Calculated properties

formula  symmetry  system  theory  remark  atomic volume [Å3/atom]  measured
NaLaTi2O6  Amm2  -1.2% biaxial strain in the (010) plane  SevenNet-0+D3(BJ) (machine-learned potential)  -  12  -
InLi₂O₄Sc  P3̄m1  -  DFT-PBE  -  13  -
SSeTe₂Zn₄  Cm  -  DFT-PBE  -  26  -
Al₂GaN₄Sc  P4/mmm  -  PET-OMat-S (machine-learned potential)  -  10  -
N₅Nb₂Ti₂Zr  R3m  -1.2% [0001] uniaxial strain  DFT-PBEsol  -  10  -
AlAsGa₃P₂Sb  Aem2  -  DFT-PBEsol  -  23  -
antiperovskite CNi₃Zn  -  ε_biax = +3% in the (001) plane  DFT (LDA)  -  10  -
rutile WO2  P42/mnm  -  RPBE  -  11  WO2 (P21/c): volume 11.09 Å³/atom (diffraction)
AgAl  C2/m  ε_biax = -0.5% in the (100) plane  EAM (force field)  -  17  unstrained AgAl (R-3m): volume 17.18 Å³/atom (diffraction)
Co₂Fe₃Pt  Imma  ε_biax = +1% in the (001) plane  DFT-PBE  -  13  -
CdMg₂O₄Sn  P4/mmm  -  DFT-PBEsol  -  12  -
GeSbScSe₄  R3m  -  vdW-DF-C09  -  24  -
Ti3MoCo2  Fmm2  +2% uniaxial strain along [100]  DFT-PBE  -  14  -
CaMg₂  I4/mmm  -  DFT (LDA)  -  26  CaMg2 (P63/mmc): volume 28.74 Å³/atom (293 K, diffraction)
SnGe2Si3N8  Pm  -2% uniaxial strain along [001]  PET-OMat-S (machine-learned potential)  -  12  -
AgAsCa  P6₃/mmc  -  PET-OMat-S (machine-learned potential)  -  23  AgAsCa (P-62m): volume 21.32 Å³/atom (diffraction)
InCuS  Cmme  -  SevenNet-l3i5 (machine-learned potential)  doubtful: it relaxed to a cell whose proportions differ from the given one's by over 8%  28  -
GaInSe₂  P3̄m1  ε_biax = +2.4% in the (0001) plane  DFT (LDA)  -  26  -
Hf₂LaNaO₆  P4/mmm  -  DFT-r2SCAN  -  14  -
AsCo₈Sb₃  P4mm  -  DFT-PBEsol  -  13  -
CNbSiTa  R3m  -  DFT-r2SCAN  -  14  -
AlO₄ScZn  R3m  ε_biax = +2% in the (0001) plane  rigid-ion Morse (force field)  -  11  -
cubic ClCsO₄  -  ε_biax = +3.6% in the (111) plane  RPBE  -  26  unstrained ClCsO4 (F-43m): volume 21.01 Å³/atom (diffraction)
Fe₂LaSi₂  I4/mmm  -  CHGNet 0.3.0 (machine-learned potential)  -  16  -
Au₂P  Fd3̄m  -  PET-OMat-S (machine-learned potential)  -  19  -
AlB₄GaN₆  Pm  ε_biax = -3% in the (001) plane  DFT-PBEsol  -  7  -
MgO₂Zn  C2/m  -1% [001] uniaxial strain  MACE-MPA-0 (machine-learned potential)  -  10  -
LaNaO₆Zr₂  Pmm2  -  DFT-PBE  -  14  -
As₆Ca₅Ga₂  Pbam  under 1 GPa  DFT-r2SCAN  -  24  As6Ca5Ga2 (Pbam) at ambient pressure: volume 23.90 Å³/atom (diffraction)
Cu2NiAg  F-43m  at 10 GPa  SevenNet-0 (machine-learned potential)  -  12  -
zinc-blende aluminum phosphide  -  +0.75% [001] uniaxial strain  PET-MAD-S 1.6+D3(BJ) (machine-learned potential)  -  20  -
BaSrZr2O6  P4/mmm  at 1.5 GPa  DFT-r2SCAN  -  14  -